| Formula | Space group | System | lab value | Theory | Remark | Result |
|---|---|---|---|---|---|---|
| indium(III) bromide | C2/m | - | - | rVV10 | - | calculated min. direct gap 1.99 eV |
| scheelite-type lithium gadolinium fluoride | - | - | - | HSE06 | - | formation energy per atom -3.88 eV/atom |
| calcium metavanadate | C2/m | - | - | r2SCAN | - | calculated min. direct gap 3.23 eV |
| GdNi | Cmcm | - | ordered moment = 0.12 μB (for Ni, roughly, spin and orbital parts together, opposite to the Gd moments, at 25 K, by x-ray magnetic circular dichroism, on a polycrystal) | HSE06 | - | spin moment at the Gd site 7.16 μB; spin moment at the Ni site 0.18 μB |
| MnGa4 | Im-3m | - | - | HSEsol | - | formation energy per atom -0.03 eV/atom |
| rock-salt SrS | Fm-3m | - | smallest direct gap = 4.83 eV (NaCl structure, 2 K, at X) | optB86b-vdW | - | calculated min. direct gap 2.90 eV |
| Ba3NiSb2O9 | P63mc | - | - | RPBE | - | formation energy per atom -1.77 eV/atom |
| cubic double perovskite barium magnesium tungstate | - | - | volume = 13.32 Å³/atom (diffraction) | r2SCAN | - | mean atomic volume 13.5 Å³/atom |
| chalcopyrite copper iron sulfide | - | - | a = 5.278, c = 10.43 Å (chalcopyrite) | PBE+U | - | cell length a 5.255 Å; c-axis length 11.077 Å |
| pyrochlore silver antimonate | - | - | - | r2SCAN, corrected for spin-orbit coupling | - | formation energy per atom -1.14 eV/atom |
| yttrium orthovanadate | I4_1/amd | - | band gap = 3.7 eV (phosphor host, Eu activated) | rev-vdW-DF2 | - | calculated energy band gap 2.88 eV |
| wurtzite zinc oxide | P6_3mc | - | zone-centre LO phonon = 591 cm⁻¹ (wurtzite, E1, Raman) | HSE06+D3 | the highest of several in any direction | Γ-point LO phonon wavenumber 601 cm-1 |
| europium(II) tungstate | I4_1/a | - | - | r2SCANh | - | spin moment at the Eu site 6.76 μB; spin moment at the W site 0.03 μB |
| Eu | Im-3m | - | - | vdW-DF-cx | - | mean atomic volume 37.9 Å³/atom |
| α-ZrCr2 | - | - | a = 7.193 Å (MgCu2 type) | revTPSS | - | cell length a 7.075 Å |
| Hf3Ge2 | P4/mbm | - | - | rev-vdW-DF2 | - | mean atomic volume 18.6 Å³/atom |
| KOH | P21/c | - | volume = 14.04 Å³/atom (diffraction) | RPBE | - | mean atomic volume 20.1 Å³/atom |
| B20 cobalt monosilicide | - | - | - | AM05 | - | net spin moment 0.00 μ_B/atom |
| hexagonal palladium silicide | - | - | formation enthalpy = -0.8297 eV/atom | PBE0 | - | formation energy per atom -0.86 eV/atom |
| SmBiW2O9 | Pnma | - | a = 32.38, b = 5.664, c = 3.996 Å (293 K, diffraction, on the paper's own axes) | rev-vdW-DF2 | - | cell length a 32.619 Å; b-axis length 5.696 Å; c-axis length 3.987 Å |
| gadolinium orthoferrite | Pnma | - | - | B3LYP | - | elastic tensor component C33 296 GPa; elastic tensor component C44 88.4 GPa; elastic tensor component C66 112 GPa |
| YAP (yttrium orthoaluminate) | - | - | static permittivity = 16 (300 K, at 10 GHz) | revPBE+D3 | - | ε(0) 17.1 |
| tetragonal scheelite bismuth vanadate | I4_1/a | using the r²SCAN-relaxed structure | - | DD-r2SCANH with spin-orbit coupling | - | calculated energy band gap 3.34 eV |
| cristobalite-type boron phosphate | I-4 | using the r²SCAN-relaxed structure | - | LC-ωPBE | - | calculated min. direct gap 15.67 eV |
| periclase (magnesium oxide) | - | using the r²SCAN-relaxed structure | electronic permittivity = 2.95 (rocksalt, single crystal, 295 K, infrared reflectance) | r2SCAN with independent particles and G0W0's gap | - | electronic part of the relative permittivity (ε_el) 2.65 |
| pyrochlore lanthanum hafnate | - | - | La2Hf2O7 (Fd-3m): band gap = 5.6 eV (film, photoconductivity) | vdW-DF-cx | - | calculated energy band gap 4.26 eV |
| ZnAs | Pbca | - | a = 5.679, b = 7.277, c = 7.559 Å (powder, X-ray diffraction, on the paper's own axes) | HSE06+D3 | - | cell length a 5.574 Å; b-axis length 7.188 Å; c-axis length 7.461 Å |
| Tm2CdS4 thiospinel | - | using the r²SCAN-relaxed structure | optical gap = 2.4 eV (spinel, approximate, optical absorption) | an optimally tuned hybrid | 4f levels left out | calculated energy band gap 2.79 eV |
| corundum-type Mg4Ta2O9 | - | - | static permittivity = 11.5 (ceramic, at microwave frequency) | revPBE+D3 | - | ε(0) 12.3 |
| hydrogen trititanate | C2/m | - | - | MS2 | - | cell length a 16.123 Å; b-axis length 3.741 Å; c-axis length 9.419 Å; β 98.89 degrees |
| La3CuGeSe7 | P6_3 | - | volume = 25.46 Å³/atom (diffraction) | B3LYP | - | mean atomic volume 27.3 Å³/atom |
| CaSnO3 | Pnma | - | - | vdW-DF-cx | - | formation energy per atom -2.40 eV/atom |